At the PBE level, a (1 0 1) slab of potassium iron arsenide KFe2As2 in I4/mmm (slab thickness = 7.1 Å) shows a density of states N(E) averaged over approximately EF ± 0.2 eV of 0.771 states/eV per atom, a spin polarization near EF of -52.03 % and a maximum local spin moment of 2.296 μ_B.
At the PBE level, a neutral O monovacancy (v_O) (site 3 of 4) in ruthenium iridium vanadium oxide RuIr2VO8 in Cmm2 (24-atom host supercell) shows a mean outward relaxation of the nearest neighbours around the defect of -0.147 Å and a maximum atomic displacement in the host lattice of 0.234 Å.
At the PBEsol level, a (11-20) slab of InGaPSb in P3m1 (slab thickness = 6.3 Å) shows a CBM depth below vacuum of 4.69 eV.
At the HSE06@PBE level, a (1 0 0) slab of K-Mg-Bi compound KMgBi in P4/nmm (slab thickness = 7.3 Å) shows an ionisation energy of 3.88 eV.
According to PBE, a (11-20) slab of CdZnSeTe in P3m1 (slab thickness = 8.7 Å) has an average nearest-neighbor distance ⟨dNN⟩ of 2.563 Å, a vertical distance between the film's topmost and bottommost nuclei of 7.538 Å and a minimum interatomic distance of 2.434 Å.
At the rSCAN level, a neutral Sn vacancy in SnGeSi6 in R3m (32-atom cell) (remark: doubtful: the moment doesn't fit the electron count, so bands are partly filled on this k-mesh) shows a total magnetic moment per cell of 1.393 μ_B and a maximum local spin moment of 0.155 μ_B.
According to LDA, AgScBr4 in R-3m (remark: doubtful) has a density of states N(E) averaged over approximately EF ± 0.4 eV of 0.892 states/eV per atom.
According to HSEsol, the (100) surface of rutile TiO2 in P42/mnm (4.6 Å film) has a CBM depth below vacuum of 4.26 eV. As measured, TiO2 (rutile, P42/mnm) has an electron affinity of 3.9 eV (approximate).
According to r2SCAN, a (11-20) slab of In2Ga3PAs4 in R3m (slab thickness = 4.1 Å) has a surface formation energy of 0.52 J m⁻².
According to PBE, the (100) surface of NbAsP in C2/m (4.0 Å film) has a surface formation energy of 1.33 J m⁻².
At the PET-OMAD-S (machine-learned potential) level, a (1 1 0) slab of rock salt NiO (slab thickness = 7.2 Å) shows a surface formation energy of 1.03 J m⁻².
At the rSCAN level, La9Pd4Pt2 in P1 shows a density of states N(E) averaged over approximately EF ± 0.4 eV of 0.970 states/eV per atom.
According to PBEsol, a (11-20) slab of rhombohedral BiAlO3 in R3c (slab thickness = 8.1 Å) has an ionisation energy of 5.35 eV.
According to r2SCAN, the (100) surface of Li2Sn5 in P4/mbm (5.1 Å film) has a density of states N(E) averaged over approximately EF ± 0.2 eV of 0.393 states/eV per atom.
According to PBEsol, a nanosheet of Y3ICl2 has a calculated electronic band gap of 0.00 eV.
At the r2SCAN+rVV10 level, a (0001) slab of hexagonal close-packed Ru (slab thickness = 12.9 Å) shows a surface formation energy of 3.16 J m⁻².
At the HSE06@PBE level, the (11-20) surface of CsLuS2 in R-3m (8.1 Å film) shows a CBM depth below vacuum of 1.49 eV.
According to revPBE, NiPtPdAu in Cm (remark: doubtful: it includes the strain energy of another functional's geometry) has a formation energy per atom of 0.07 eV atom⁻¹.
According to PBE, gamma-Si3N4 in Fd-3m has an atomic volume of 8.4 Å³/atom. In experiments on Si3N4 (P63/m), the volume is 10.39 Å³/atom (150 K, diffraction).
According to SCAN, a (0 1 0) slab of indium iodide InI in Cmcm (slab thickness = 12.4 Å) has an ionisation energy of 4.99 eV.
At the MACE-MPA-0 (machine-learned potential) level, Al5Sb3PAs in P1 shows an atomic volume of 26.2 Å³/atom.
At the PBEsol level, the (101) surface of CoNiSi4 in P4/mmm (9.3 Å film) shows a density of states N(E) averaged over approximately EF ± 0.2 eV of 0.230 states/eV per atom.
At the revPBE+D3(BJ) level, Zn incorporated on the Ga sublattice (Zn_Ga) in CuAu-I ordered InGaAs2 in P-4m2 (site fraction 1/8) (remark: doubtful: it includes the strain energy of another functional's geometry) shows an energy of substitution of 0.67 eV.
At the rev-vdW-DF2 level, a nanosheet of CdI2-type PtO2 (1L) shows a CBM depth below vacuum of 5.58 eV.
At the LDA level, a nanosheet of Sn3Se2S4 shows a calculated maximum gap around the Fermi energy of 1.151 eV and a calculated HOMO-LUMO energy gap ΔEHL of 1.151 eV.
At the MACE-MPA-0 (machine-learned potential) level, MoAg in P21/m shows a G_VRH of 47.86 GPa, an aggregate Young's modulus Y (VRH) of 128.6 GPa, a Voigt-Reuss-Hill Poisson ratio ν_VRH of 0.343, a vL (polycrystal) of 4.469 km s⁻¹, a polycrystalline shear wave velocity of 2.185 km s⁻¹ and a θD from the mean sound velocity of 284.8 K.
According to PBE, a neutral Co monovacancy (V_Co) in a sheet of cobalt chloride CoCl2 (36-atom simulation cell, Cl-rich chemical potentials) has a defect formation energy of -0.57 eV.
According to LDA, P substituting for O in stishovite (SiO2) in P42/mnm (1 in 16) (remark: doubtful: it includes the strain energy of another functional's geometry) has an energy of substitution of 10.74 eV.
At the r2SCAN level, the (11-20) surface of Sn3C2Ge in P3m1 (7.5 Å film) shows an ionisation energy of 4.55 eV.
According to rev-vdW-DF2, Sb incorporated on the S sublattice (Sb_S) in HfTaSSe3 in Cm (16.7% Sb doping) has a density of states N(E) averaged over approximately EF ± 0.4 eV of 0.356 states/eV per atom.
At the PBEsol level, the platinum aluminum phosphide Pt5AlP in P4/mmm shows a density of states N(E) averaged over approximately EF ± 0.4 eV of 0.205 states/eV per atom.
At the PBE level, a (0001) slab of Ta-Mo-Co compound Ta2MoCo9 in R-3m (slab thickness = 18.4 Å) shows a density of states N(E) averaged over approximately EF ± 0.2 eV of 1.143 states/eV per atom.